Calculated properties

According to LDA, Ge2SiN4 (Fd-3m) has a volume of 9.1 Å³ per atom.
At the HISS level, HfMnAu6 (C2/m) (uniaxially strained by +1.2% along [010]) shows a calculated band gap of 0.00 eV.
According to r2SCAN, Ag3Au5Al6 (Amm2) (P = 2.5 GPa) (remark: doubtful) has a density of states within about 0.4 eV of the Fermi level of 0.190 states/eV per atom.
According to HSE06, Sr2ZrO2Te2 (I4/mmm) has a calculated band gap of 1.73 eV.
At the LDA level, NbAl5 (R32) shows a formation energy of -0.25 eV per atom.
At the HSE06+D3(BJ) level, C6H4FNO2 (P1) (P = 2 GPa) (remark: doubtful) shows a hole mass (harmonic mean over directions) of 1.987 m_e.
According to HSE06, RbY2TlSe4 (P-6m2) ((11-20)-plane biaxial strain: +1%) has a lattice constant a of 4.212 Å, a lattice constant c of 15.90 Å, a density of 5.369 g/cm³, a mean distance to the nearest neighbour of 3.014 Å, a shortest distance from Se to its first shell of neighbours of 2.882 Å and a longest distance from Se to its first shell of neighbours of 2.898 Å.
At the DD-r2SCANH level, InAl4P4As (I-4) (constrained to the GaAl4P4As lattice) shows a calculated smallest direct gap of 2.922 eV.
According to r2SCAN+D3(BJ), C3HClTe3 (P21/c) has a hole mass (harmonic mean over directions) of 1.254 m_e.
At the optB86b-vdW level, VSi2C3 (Cmc21) (ordered Cmc21 structure with 44% unlike-atom pairs) (remark: doubtful: it includes the strain energy of another functional's geometry) shows a formation energy of -0.01 eV per atom.
According to Stillinger-Weber (force field), Zn3SeTe2 (I-4m2) has an elastic constant C44 of 31.36 GPa, a Poisson's ratio (Hill average) of 0.320, a longitudinal speed of sound in a polycrystal of 4.310 km/s, a transverse speed of sound in a polycrystal of 2.216 km/s and an elastic Debye temperature of 247.8 K.
According to MVS, TaSn2Se6 (C2/m) has a density of states within about 0.2 eV of the Fermi level of 0.177 states/eV per atom.
At the r2SCAN level, PdAuIn (I4mm) shows a density of states within about 0.2 eV of the Fermi level of 0.337 states/eV per atom and a mean Fermi velocity of 11.07 10⁵ m/s.
At the HSEsol level, Si2CN4 (Aea2) shows a calculated smallest direct gap of 5.772 eV.
According to PET-MAD-S 1.6 (machine-learned potential), BaAgNiAl5 (C2/m) (uniaxially strained by +1.5% along [010]) has an energy relative to the unstrained cell of 1.373 meV/atom and a uniaxial stress, positive in tension of 1.494 GPa.
At the DD-r2SCANH level, InAlO3 (R3c) ((0001)-plane biaxial strain: -1.5%) shows a calculated smallest direct gap of 5.568 eV.
According to HSEsol, BaSrCdLaTe4 (P2/m) (remark: doubtful: the average over energy may be far from the value at the Fermi level itself, and can even change the other way) has a density of states within about 0.4 eV of the Fermi level of 0.399 states/eV per atom.
At the PET-OMat-S (machine-learned potential) level, NbW2Al (I4/mmm) shows a volume of 16.3 Å³ per atom.
According to r2SCAN+D3(BJ), tungsten disulfide (P-6m2) (P = 3 GPa) has a volume of 18.5 Å³ per atom. In the lab, WS2 (R3m) at ambient pressure shows a volume of 17.74 Å³/atom (diffraction).
At the LDA level, Pd2BiTe (P-6m2) (+2.4% uniaxial deformation along [1-100], cell otherwise fixed) shows a density of states within about 0.2 eV of the Fermi level of 0.541 states/eV per atom and a mean Fermi velocity of 5.632 10⁵ m/s.
At the HSE06 level, ZrIrAs (P-43m) (remark: doubtful: it includes the strain energy of another functional's geometry) shows a formation energy of -0.70 eV per atom.
At the PBEsol level, Na2FeC5N6H4O3 (Pnnm) (remark: doubtful) shows a hole mass (harmonic mean over directions) of 5.355 m_e.
According to r2SCAN, ScPd2Ga4 (R-3m) has a lattice constant a of 4.342 Å, a lattice constant c of 21.42 Å, a density of 7.644 g/cm³, a mean distance to the nearest neighbour of 2.586 Å, a shortest distance from Ga to its first shell of neighbours of 2.548 Å and a longest distance from Ga to its first shell of neighbours of 2.991 Å.
At the r2SCAN level, MgWCo4Ga2 (P4/mmm) (remark: doubtful: two programs disagree under PBEsol) shows a refractive index at 589 nm of 4.351 and an extinction coefficient at 589 nm of 2.546.